{"formula": "monoclinic gallium(II) telluride", "xc": "HSE06+D3(BJ)", "computed maximum gap around the Fermi energy [eV]": 1.536, "computed gap between the highest occupied and lowest unoccupied levels [eV]": 1.536, "measured": "band gap = 1.66 eV (monoclinic layered, photoluminescence)"}
{"formula": "CsKAgSb", "sg": "P2₁/m", "case": "neutral Sb-site vacancy, 32-atom supercell", "xc": "PBEsol", "computed maximum gap around the Fermi energy [eV]": 0.785, "computed gap between the highest occupied and lowest unoccupied levels [eV]": 0.000}
{"formula": "CaSnO3", "sg": "R-3", "case": "Sc substituting for Sn, 1 in 8", "xc": "CAM-B3LYP", "computed maximum gap around the Fermi energy [eV]": 4.782, "computed gap between the highest occupied and lowest unoccupied levels [eV]": 2.934, "net spin magnetisation per cell [μ_B]": 1, "largest local magnetic moment (spin contribution) [μ_B]": 0.284, "measured": "undoped CaSnO3 (R-3): band gap = 4.4 eV (powder, optical absorption)"}
{"formula": "GaAl₅P₃Sb₃", "sg": "Pmm2", "case": "neutral Al-site vacancy (next to 4 P), 24-atom supercell", "xc": "DD-RSH-CAM", "remark": "doubtful: the moment doesn't fit the electron count, so bands are partly filled on this k-mesh", "computed maximum gap around the Fermi energy [eV]": 0.624, "computed gap between the highest occupied and lowest unoccupied levels [eV]": 0.000, "net spin magnetisation per cell [μ_B]": 1.973, "largest local magnetic moment (spin contribution) [μ_B]": 0.262}
{"formula": "LN-type zinc metatitanate", "case": "Cu substitutional on Zn, 1 in every 8 substituted", "xc": "SCAN+rVV10", "computed maximum gap around the Fermi energy [eV]": 1.172, "computed gap between the highest occupied and lowest unoccupied levels [eV]": 1.137, "measured": "undoped ZnTiO3 (R-3): band gap = 3.1 eV"}
{"formula": "ordered YSc₁.₅Al₀.₅N₃", "sg": "Pm", "xc": "HISS", "computed maximum gap around the Fermi energy [eV]": 1.642, "computed gap between the highest occupied and lowest unoccupied levels [eV]": 1.642}
{"formula": "ordered SnS₁.₂Se₀.₈", "case": "Cl substitutional on S (site 2 of 3) in a sheet, 1 in every 12 substituted", "xc": "HSE06", "computed maximum gap around the Fermi energy [eV]": 1.586, "computed gap between the highest occupied and lowest unoccupied levels [eV]": 0.000}
{"formula": "4H-tin(IV) sulfide", "sg": "P6₃mc", "case": "Hf substitutional on Sn, 25% Hf-doped", "xc": "HISS", "computed maximum gap around the Fermi energy [eV]": 2.381, "computed gap between the highest occupied and lowest unoccupied levels [eV]": 2.381, "measured": "undoped SnS2 (4-layer polytype, P63mc): band gap = 2.22 eV (optical absorption)"}
{"formula": "zirconium tungstate", "case": "As substitutional on O (1-fold site) in a sheet, 1 in every 24 substituted", "xc": "HSE06", "computed maximum gap around the Fermi energy [eV]": 1.335, "computed gap between the highest occupied and lowest unoccupied levels [eV]": 1.335, "net spin magnetisation per cell [μ_B]": 1, "largest local magnetic moment (spin contribution) [μ_B]": 0.397}
{"formula": "SrInP", "sg": "P3m1", "case": "Tl substitutional on In, 1 in every 9 substituted", "xc": "HSE06", "computed maximum gap around the Fermi energy [eV]": 0.960, "computed gap between the highest occupied and lowest unoccupied levels [eV]": 0.960}
{"formula": "Mg₂YBiO₆", "sg": "R3", "case": "neutral Y-site vacancy, 40-atom supercell", "xc": "HSE06", "remark": "doubtful", "computed maximum gap around the Fermi energy [eV]": 2.111}
{"formula": "ordered In₀.₁₂₅Ga₀.₇₅Al₀.₁₂₅N", "sg": "F4̄3m", "xc": "HSE06", "computed maximum gap around the Fermi energy [eV]": 2.717, "computed gap between the highest occupied and lowest unoccupied levels [eV]": 2.717}
{"formula": "CsPSSe₂", "sg": "Immm", "case": "Bi substitutional on Se, 1 in every 16 substituted", "xc": "HSE06", "computed maximum gap around the Fermi energy [eV]": 0.997, "computed gap between the highest occupied and lowest unoccupied levels [eV]": 0.997, "net spin magnetisation per cell [μ_B]": 1, "largest local magnetic moment (spin contribution) [μ_B]": 0.403}
{"formula": "TlInBr₃", "sg": "R3", "case": "Al substitutional on Tl (site 1 of 2), 1 in every 6 substituted", "xc": "PBEsol", "computed maximum gap around the Fermi energy [eV]": 0.917, "computed gap between the highest occupied and lowest unoccupied levels [eV]": 0.917}
{"formula": "B₈N₃P₄As", "sg": "Pmm2", "xc": "r2SCAN+SOC", "computed maximum gap around the Fermi energy [eV]": 0.775, "computed gap between the highest occupied and lowest unoccupied levels [eV]": 0.775}
{"formula": "Sb₄O₅Br₂", "sg": "P2₁/c", "case": "neutral Sb-site vacancy (3-fold site), 44-atom supercell", "xc": "PBEsol", "computed maximum gap around the Fermi energy [eV]": 1.361, "computed gap between the highest occupied and lowest unoccupied levels [eV]": 0.170, "measured": "undoped Sb4O5Br2 (P21/c): band gap = 3.4 eV (powder, UV-vis absorption edge)"}